With DFT (PBE), we obtain for La$_{3}$TaO$_{7}$ [Cmmm] (+1% biaxial strain in the (001) plane, other dimensions held) an energy relative to the unstrained cell of 2.266 meV/atom and a mean in-plane stress, positive in tension of 2.596 GPa.
Calculations on beta-tin selenide with rVV10 yield a volume of 28 Å³/atom. Experimentally, SnSe (Fm-3m) has a volume of 27.27 Å³/atom (diffraction).
With DFT (PBEsol), we obtain for S (sulfur) [P3$_{1}$21] a calculated smallest direct gap of 2.427 eV.
With DFT (PBE), we obtain for ReTe$_{2}$ (rhenium ditelluride) [Pa$\bar{3}$] a volume of 24 Å³/atom.
Calculations on CrFeZnGa [P4mm] with DFT (PBE) yield a density of 7.498 g/cm³, a mean distance to the nearest neighbour of 2.578 Å, a lattice constant a of 3.096 Å, a lattice constant c of 5.614 Å and a mean distance from the Ga site to its 14 nearest neighbours of 2.765 Å.
Calculations on CoPt$_{3}$Ni$_{2}$ [C2/m] (+1.5% biaxial strain in the (001) plane, other dimensions held) with DFT (PBEsol) yield a mean distance to the nearest neighbour of 2.628 Å, a shortest distance from Pt to its first shell of neighbours of 2.620 Å and a longest distance from Pt to its first shell of neighbours of 2.714 Å.
Calculations on Ga [Cmce] (-1.5% biaxial strain in the (001) plane) with PET-OMAD-S (machine-learned potential) yield a volume of 19 Å³/atom. In experiments on unstrained Ga (Cmce), the volume is 19.59 Å³/atom (diffraction).
With PET-OMAD-S (machine-learned potential), we obtain for Hf5Al2C3 [R-3m] a lowest optical phonon at the zone centre (negative if imaginary) of 44.82 cm⁻¹.